First-principles data

compound & symmetry & case & method & remark & result & measured \\
\hline
(312)-oriented Th2Pd surface & I4/mcm & - & DFT-r2SCAN & - & surface formation energy 1.28 J/m^2 & - \\
Hf4CO & P-3m1 & - & r2SCAN+rVV10 & - & total magnetic moment per atom 0.00 μ_B/atom & - \\
Hg2GeSiAs4 & I-4 & wavelength: 633, thickness: 10 & DFT-PBEsol & only rough, in a semimetal & ω_p,mid/ω_p,max (principal values) 0.77 & - \\
Gd6IrO12 & R-3 & - & DFT-r2SCAN & without scattering by spins & lattice contribution to the thermal conductivity along a at 300 K (Boltzmann transport, r2SCAN functional) 4.11 W/(m K); r2SCAN lattice thermal conductivity κ_L in the b direction at 300 K from the phonon Boltzmann equation 4.11 W/(m K); lattice thermal conductivity along the c axis at 300 K (BTE, r2SCAN) 5.30 W/(m K); average lattice thermal conductivity κ_L at 300 K without isotope scattering (Boltzmann transport equation, r2SCAN) 4.52 W/(m K); largest eigenvalue of κ_lat (r2SCAN, phonon BTE, T = 300 K) 5.30 W/(m K) & - \\
SnO (tin monoxide) & Cmce & - & r2SCAN+rVV10 & - & ΔH_f -1.27 eV atom⁻¹ & SnO (P4/nmm): formation enthalpy = -285.8 kJ/mol (298 K, Barin thermochemical tables) \\
HfTi2C & Cmmm & - & DFT-r2SCAN & - & ΔH_f -0.50 eV atom⁻¹ & - \\
Ca2CdP2 & Cmc2_1 & - & PBEsol, with HSE06's band energies & - & electron transport relaxation time τ_e 24 fs; n-type Seebeck coefficient magnitude predicted by that model for 10¹⁸ carriers/cm³ 420 μV/K; DOS effective mass m*_d of electrons with HSE06 band energies 0.70 m₀; magnitude of the thermoelectric power α for hole doping of 10¹⁸ cm⁻³ within that model 390 μV/K; HSE06 valence-band density-of-states mass 0.62 m₀; electron mobility weighted by the density-of-states effective mass to the power 3/2 57 cm2/V·s & - \\
ZnGeF6 & R-3 & - & DFT-r2SCAN & - & largest eigenvalue of κ_lat (r2SCAN, phonon BTE, T = 300 K) 7.05 W/(m K) & - \\
defect chalcopyrite zinc indium selenide & - & - & DFT-r2SCAN & - & lattice contribution to the thermal conductivity along a at 300 K (Boltzmann transport, r2SCAN functional) 4.79 W/(m K); r2SCAN lattice thermal conductivity κ_L in the b direction at 300 K from the phonon Boltzmann equation 4.79 W/(m K); lattice thermal conductivity along the c axis at 300 K (BTE, r2SCAN) 5.64 W/(m K); Λ_50 at 300 K (phonon BTE, r2SCAN) 83.0 nm; average lattice thermal conductivity κ_L at 300 K without isotope scattering (Boltzmann transport equation, r2SCAN) 5.16 W/(m K); four-phonon (4ph) share of scattering among the phonons responsible for heat transport at 300 K from the Peierls–Boltzmann equation in r2SCAN 10.3 % & - \\
LaPt2B2C (lanthanum platinum borocarbide) & I4/mmm & - & r2SCAN+rVV10 & - & ΔH_f -0.72 eV atom⁻¹ & - \\
ZrAl2 & Cmmm & - & DFT-r2SCAN & - & shear elastic modulus 84 GPa; Young's modulus 200 GPa & - \\
Cd2SeS & P3m1 & - & AMSET without the carriers' screening of phonons (r2SCAN's bands fitted to HSE06's, with spin-orbit coupling) & - & μ_e (AMSET, 600 K) 108 cm2/V·s; maximum n-type power factor at 600 K (AMSET) 3.5 μW/(cm K²); n-type Seebeck coefficient S (10¹⁹ cm⁻³, 600 K, AMSET) -160 μV/K; zT_max (n-type, 600 K, assumed κ_lat) 0.18; electron mobility μ_e at 600 K along the second-highest-mobility axis (AMSET) 105 cm2/V·s; 1/τ_POP (electrons, pure crystal, 600 K) 98.1 per ps & - \\
HgTeO4 & C2/c & - & DFT-HSE06 & - & theoretical smallest direct band-gap energy E_g,dir 3.53 eV; mass per unit volume 6.19 g/cm3; signed distance to the hull of all other phases (positive above) 9 meV atom⁻¹ & - \\
ferroelectric lithium tantalate & R3c & temperature: 300 & Boltzmann equation in the hybrid HSE06 & - & direction-averaged lattice thermal conductivity κ_lat at 300 K from the HSE06 phonon BTE 5.96 W/(m K); min. principal κ_L (300 K, BTE, HSE06) 5.31 W/(m K); κ_ph anisotropy ratio (max/min, 300 K, HSE06-BTE) 1.37; mean frequency-normalised phonon linewidth at 300 K from HSE06 Boltzmann transport 3.09 %; off-diagonal share of the lattice thermal conductivity at 300 K in an HSE06 BTE calculation 7.26 % & thermal conductivity = 4.2 W/(m K) (single crystal) \\
Cu2HgGeTe4 & I-4 & - & r2SCAN+rVV10 & - & volume per atom 28.2 A^3/atom & - \\
Ba2CaSn2N2 & P21/m & - & DFT-r2SCAN & - & electron-phonon resistivity at 300 K 55.6 μΩ-cm & - \\
Ag2MgSiSe4 & Pc & - & DFT-r2SCAN & - & volume per atom 25.2 A^3/atom & - \\
LaTaN3 & C2/m & - & DD-r2SCANH with spin-orbit coupling & - & theoretical bandgap energy 1.92 eV & - \\
(310)-oriented Mn3Pd7 surface & C2/m & - & r2SCAN+rVV10 & - & work function 4.53 eV & - \\
(01-15)-oriented Co3Al4 surface & R-3m & - & DFT-r2SCAN & - & work function 4.43 eV & - \\
Ge3AsP2 & C2/m & - & Boltzmann equation in r2SCAN+rVV10 & - & wave-like tunneling fraction of the lattice thermal conductivity at 300 K from the Boltzmann transport equation with r2SCAN 0.31 %; lattice thermal conductivity anisotropy ratio κ_max/κ_min at 300 K (BTE, r2SCAN) 15.88; smallest principal value of the lattice thermal conductivity tensor at 300 K from the Boltzmann transport equation with r²SCAN 2.45 W/(m K); mean ratio of phonon line width to phonon frequency at 300 K (DFT-BTE, r2SCAN) 0.34 %; average lattice thermal conductivity at 300 K from the Boltzmann transport equation with r2SCAN 19.73 W/(m K) & - \\
ScInS3 & Fddd & - & DFT-HSE06 & - & theoretical smallest direct band-gap energy E_g,dir 2.54 eV & - \\
PbCuF6 & P-1 & - & DFT-HSE06 & - & κ-weighted median phonon MFP (HSE06, BTE, 300 K) 11.5 nm; fraction of the scattering of heat-carrying phonons arising from four-phonon (4ph) processes in an HSE06 Boltzmann transport calculation at 300 K 18.1 % & - \\
CdP4 (cadmium tetraphosphide) & P2_1/c & temperature: 300, grain: 20, mass of: Cd, mass: 24.3 & Boltzmann equation in the hybrid HSE06, with Cd's mass set to 24.3 & - & average phonon linewidth-to-frequency ratio at 300 K from the HSE06 Boltzmann transport equation with the mass of one element altered 9.95 % & - \\
BiAl(BO3)2 & R-3 & - & DFT-HSE06 & - & smallest HSE06 direct gap between the first and second conduction bands near the band edge (up to 5 eV) 1.83 eV & - \\
(110)-oriented PbSi3 surface & P-4m2 & - & DFT-r2SCAN & - & work function 4.43 eV & - \\
Sr4Ta2O9 & P-3c1 & - & DFT-r2SCAN & - & lattice contribution to the thermal conductivity along a at 300 K (Boltzmann transport, r2SCAN functional) 1.69 W/(m K); r2SCAN lattice thermal conductivity κ_L in the b direction at 300 K from the phonon Boltzmann equation 1.69 W/(m K); lattice thermal conductivity along the c axis at 300 K (BTE, r2SCAN) 2.07 W/(m K); Λ_50 at 300 K (phonon BTE, r2SCAN) 10.2 nm; average lattice thermal conductivity κ_L at 300 K without isotope scattering (Boltzmann transport equation, r2SCAN) 1.83 W/(m K); four-phonon (4ph) share of scattering among the phonons responsible for heat transport at 300 K from the Peierls–Boltzmann equation in r2SCAN 6.3 % & - \\
V2O3F3 & P1 & - & DFT-r2SCAN & - & ΔH_f -2.83 eV atom⁻¹ & - \\
Tb5Tl3 & I4/mcm & (111) surface & DFT-r2SCAN & - & work function 3.42 eV & - \\
CuScAs2O7 & C2 & - & DFT-r2SCAN & without LO-TO splitting & highest-frequency Γ mode without LO–TO splitting 930 cm-1 & - \\
Cu2MgSiS4 & Pmn21 & bands: hse06, direction: fastest, kelvin: 300, field: 100, length: 50, height: 0.4 & ensemble Monte Carlo (on r2SCAN's valleys corrected by HSE06, with an input set by hand) & with an input chosen by hand & transient electron drift velocity averaged over the initial 50 nm at 100 kV/cm 1.85 10⁷ cm/s; MC-simulated electron mobility μ_n along the applied field 510 cm2/V·s & - \\
Ba3Lu2O6 & P42/ncm & - & DFT-r2SCAN & - & volume per atom 18.0 A^3/atom & - \\